With r2SCAN+rVV10, we obtain for a rutile TiO<sub>2</sub> supercell (8 formula units) containing 2 interstitial H plus 2 Sc substituting for Ti (most stable configuration found, cell and ions fully relaxed, P1 symmetry, ideal rutile axes (a ≤ b)) (remark: not checked against measurements) an a of 4.571 angstrom, a b lattice parameter of 4.764 angstrom, a unit-cell dimension c of 3.022 angstrom, a cell volume divided by the number of formula units of 32.90 Å³ and a maximum deviation of the cell angles from 90° of 0.4 deg.
Calculations on Li and P co-doped wurtzite AlN (8.33% and 8.33% of cation sites, respectively) (zero stress, one Al<sub>40</sub>Li<sub>4</sub>P<sub>4</sub>N<sub>48</sub> special quasirandom structure (SQS)) with GGA-PBEsol (remark: not checked against measurements) yield a lattice constant a of 3.110 angstrom and a cell length c of 4.960 angstrom.
Calculations on polar orthorhombic (Pca21) ZrO2 with Lu on 18.8% of the cation sites and compensating vacancies on 4.69% of the O sites (stress-free, one quasi-random Zr26Lu6O61 cell) with r2SCAN meta-GGA (remark: not checked against measurements; the polar phase is strongly distorted) yield a lattice constant a of 5.244 angstrom, a unit-cell parameter b of 5.128 angstrom and a cell length c of 5.146 angstrom.
With DFT-LDA, we obtain for Zn and Si co-doped wurtzite AlN (16.7% and 16.7% of cation sites, respectively) ((0001) epitaxial film, -3% biaxial strain, alloy modeled by one Al<sub>32</sub>Zn<sub>8</sub>Si<sub>8</sub>N<sub>48</sub> SQS) (remark: not checked against measurements) a lattice constant a of 2.987 angstrom and a cell length c of 5.052 angstrom.
Calculations on Pca21-phase ZrO<sub>2</sub> doped with 3.12% Al and 3.12% Sc (cation-site basis) and containing 1.56% compensating O vacancies (O-site basis) (zero stress, one Zr<sub>30</sub>AlScO<sub>63</sub> special quasirandom structure (SQS)) with r2SCAN+rVV10 (remark: not checked against measurements) yield a lattice constant a of 5.254 angstrom, a unit-cell parameter b of 5.051 angstrom and a cell length c of 5.080 angstrom.
Calculations on rock salt Al0.75Sc0.25N with Y on 12.5% of the cation sites (stress-free, one quasi-random Al30Sc12Y6N48 cell) with r2SCAN+rVV10 (remark: not checked against measurements) yield a lattice constant a of 4.309 angstrom.
Calculations on wurtzite-structure AlN with 8.33% of its cation sites occupied by In ((0001) epitaxial film, +3% biaxial strain, alloy modeled by one Al<sub>44</sub>In<sub>4</sub>N<sub>48</sub> SQS) with r2SCAN meta-GGA (remark: not checked against measurements) yield a lattice constant a of 3.236 angstrom and a cell length c of 4.952 angstrom.
With r2SCAN+rVV10, we obtain for Hf<sub>0.5</sub>Zr<sub>0.5</sub>O<sub>2</sub> (polar orthorhombic Pca2₁) doped with Ba on 3.12% of the cation sublattice and charge-balanced by vacancies on 1.56% of O sites ((001) epitaxial film, 0% biaxial strain, alloy modeled by one Zr<sub>16</sub>Hf<sub>15</sub>BaO<sub>63</sub> SQS) (remark: not checked against measurements) a lattice constant a of 5.272 angstrom, a unit-cell parameter b of 5.043 angstrom and a cell length c of 5.090 angstrom.
In the lab, Y2Al (Pnma) shows a = 6.642, b = 5.084, c = 9.469 Å (on the paper's own axes). Calculations on Y<sub>2</sub>Al in Pnma, #62 (short axis b, intermediate axis a, long axis c) with r2SCAN meta-GGA yield an a of 6.625 angstrom, a b-axis lattice constant of 5.107 angstrom and a cell length c of 9.488 angstrom.
Calculations on ZnO in the flat-layer P6_3/mmc-type hexagonal structure (planarity imposed), 33.3% of cation sites occupied by Ca (zero stress, one Zn<sub>32</sub>Ca<sub>16</sub>O<sub>48</sub> special quasirandom structure (SQS)) with GGA-PBEsol (remark: not checked against measurements) yield a lattice constant a of 3.579 angstrom and a cell length c of 4.601 angstrom.
Calculations on Y<sub>2</sub>Ir<sub>3</sub>Si<sub>5</sub> in Ibam, #72 (cell edges c, a, b in order of increasing length) with r2SCAN meta-GGA yield an a of 9.941 angstrom, a b-axis lattice constant of 11.421 angstrom and a cell length c of 5.815 angstrom.
With r2SCAN meta-GGA, we obtain for zinc blende AlN co-doped with 12.5% B and 12.5% Y on the cation sites (zero stress, one Al<sub>36</sub>B<sub>6</sub>Y<sub>6</sub>N<sub>48</sub> special quasirandom structure (SQS)) (remark: not checked against measurements) a lattice constant a of 4.415 angstrom.
Experiment gives AlN (P63mc) a = 3.11, c = 4.98 Å (bulk). Calculations on wurtzite AlN in P63mc with HSE06 (as a correction to r2SCAN forces) yield an a of 3.104 angstrom and a cell length c of 4.975 angstrom.
Calculations on wurtzite Al0.75Sc0.25N with Be on 6.25% of the cation sites and compensating vacancies on 2.08% of the N sites (stress-free, one quasi-random Al33Sc12Be3N47 cell) with GGA-PBEsol (remark: not checked against measurements) yield a lattice constant a of 3.219 angstrom and a cell length c of 4.994 angstrom.
Calculations on GaN in the NaCl (B1) structure containing 8.33% calcium and 8.33% titanium on the metal sites (zero stress, one Ga<sub>40</sub>Ca<sub>4</sub>Ti<sub>4</sub>N<sub>48</sub> special quasirandom structure (SQS)) with r2SCAN meta-GGA (remark: not checked against measurements) yield a lattice constant a of 4.289 angstrom.
With r2SCAN meta-GGA, we obtain for zinc blende GaN co-doped with 25% Mg and 25% Zr on the cation sites (zero stress, one Ga<sub>24</sub>Mg<sub>12</sub>Zr<sub>12</sub>N<sub>48</sub> special quasirandom structure (SQS)) (remark: not checked against measurements) a lattice constant a of 4.676 angstrom.